Calculated properties

[hybrid DFT (HSE06)] α-cristobalite GeO2 in P41212, (100) surface, 7.5 Å film: computed E_g (direct) = 4.977 eV; vs measured: bulk GeO2 (rutile, P42/mnm): band gap = 4.68 eV (10 K, optical absorption)
[DFT (PBEsol)] ordered K0.5Na0.5AlSi in P4mm, V_Al× defect, 48-atom cell (remark: doubtful): net spin magnetization integrated over the cell = 0.498 μ_B, largest atomic spin magnetic moment = 0.041 μ_B
[r²SCAN+D3(BJ)] ordered NbMoS3.5Se0.5 in P3m1, As_S defect (site 1 of 7), 1 in 21: near-Fermi-level density of states (DOS, window half-width ≈ 0.4 eV) = 0.377 states/eV per atom
[r²SCAN+SOC] Pt6AgSn in P4/mmm, Mg_Ag defect, 1 in 4: substitution energy E_sub = -2.61 eV
[DFT (r2SCAN)] rutile SnO2(101) surface in P42/mnm, 13.3 Å film: surface energy = 1.74 J/m2
[hybrid DFT (HSE06)] Cs2YbCl4 in I4/mmm, (100) surface, 10.6 Å film (remark: doubtful): computed E_g = 2.65 eV
[DFT (r2SCAN)] K2AsHF6 in P1, V_F× defect (site 2 of 6), 30-atom cell: net spin magnetization integrated over the cell = 1 μ_B, largest atomic spin magnetic moment = 0.202 μ_B
[HISS+SOC] Al3B2P4As in Cm, (010) surface, 7.1 Å film: EA = 4.25 eV
[HSEsol] Pd7CuAs2(100) surface in I4/mmm, 7.9 Å film: near-Fermi-level density of states (DOS, window half-width ≈ 0.2 eV) = 0.384 states/eV per atom
[hybrid DFT (HSE06)] TeO2(010) surface in Fdd2, 10.6 Å film: EA = 2.16 eV
[DFT (PBEsol)] Nb4ZnC2P in P-6m2, Ga_Zn defect, 1 in 4: substitution energy E_sub = -0.76 eV
[r²SCAN+rVV10] Ni3ZnAl2 in P4/mmm, (110) surface, 4.1 Å film: work function = 4.74 eV
[DFT (r2SCAN)] LuAlH5F in I4mm (remark: doubtful: the cell and its end members may not have kept one structure): E_mix (ref. LuAlF6 and LuAlH6, both Fm-3m) = 4.215 meV/atom
[PET-OMAD-S (machine-learned potential)] ordered Sc3AsSe0.5S1.5 in C2: formation energy from the elements = -1.80 eV atom⁻¹
[DFT (LDA)] Cu2SiTe3 in Cc (remark: doubtful: it includes the strain energy of another functional's geometry): formation energy from the elements = 0.10 eV atom⁻¹
[HSE12s+SOC] In2AlSb3 in Cm, (010) surface, 5.8 Å film: work function = 4.35 eV
[AM05] Y2Pt4ZnGa3 in C222, In_Ga defect (8-fold site), 1 in 9: near-Fermi-level density of states (DOS, window half-width ≈ 0.4 eV) = 0.462 states/eV per atom
[DFT (r2SCAN)] Sc6GeTe5(010) surface in C2/m, 18.3 Å film: avg. NN distance r_NN = 2.760 Å, film thickness measured between the outermost atomic centers = 16.86 Å, shortest interatomic distance = 2.578 Å
[DFT (PBEsol)] Mg3Pd, (11-20) film, about 12 Å thick, with Li for the outermost Mg (remark: doubtful): near-Fermi-level density of states (DOS, window half-width ≈ 0.2 eV) = 0.422 states/eV per atom
[hybrid DFT (HSE06)] CuBiIn4Se8 in R3m: computed HOMO-LUMO gap = 0.147 eV
[DD-r²SCANH] In7AlP4As4 in Pm, neutral In vacancy (site 7 of 7), 32-atom cell (remark: doubtful: the moment doesn't fit the electron count, so bands are partly filled on this k-mesh): computed HOMO-LUMO gap = 0.000 eV, net spin magnetization integrated over the cell = 1.5 μ_B, largest atomic spin magnetic moment = 0.413 μ_B
[DFT (r2SCAN)] La6Ag5Al, (010) film, about 8 Å thick ({110} on the underlying cubic axes), with Mg for the outermost Ag: work function = 3.51 eV
[vdW-DF-cx] Lu2MoWN6 in R3: electron effective mass = 0.57 m_e
[DFT (r2SCAN)] CaY2ZrO6 in R3, Ti_Y defect (site 2 of 2), 1 in 8: substitution energy E_sub = 2.67 eV
[DFT (PBEsol)] WTi5C4Si2 in P3m1, Ga_Si defect (next to 6 Ti), 1 in 8: substitution energy E_sub = 0.22 eV
[PET-OMAD-S (machine-learned potential)] Ta2W3S5Se5 in Cm, S_Se× defect (site 1 of 5), 30-atom cell, from the pure elements (remark: doubtful: it includes the strain energy of another functional's geometry): E_form = -0.44 eV
[DFT (r2SCAN)] Hf4AlC2Sb in P-6m2: lattice parameter a = 3.325 Å, c lattice constant = 14.08 Å
[CAM-B3LYP] InSiS3 in P-31m: computed max. energy gap near E_F = 4.748 eV, computed HOMO-LUMO gap = 4.748 eV
[PBEsol+DMFT] VSe2 in P63/mmc: largest long-lived d-shell local moment in the paramagnetic state = 0.607 μ_B, highest instantaneous on-site magnetic moment of the d electrons = 1.922 μ_B
[HSE12s] Mg7Sb in Fm-3m, Cd_Mg defect (next to 12 Mg), 1 in 28: near-Fermi-level density of states (DOS, window half-width ≈ 0.4 eV) = 0.316 states/eV per atom
[HISS] chalcopyrite AgGaSe2, Ta_Ag defect, 1 in 10 (remark: doubtful: the k-points may have missed a band edge, or a crossing of bands): computed HOMO-LUMO gap = 0.094 eV
[hybrid DFT (HSE06)] ScAu8Ag2(100) surface in C2/m, 7.1 Å film (remark: doubtful): work function = 4.26 eV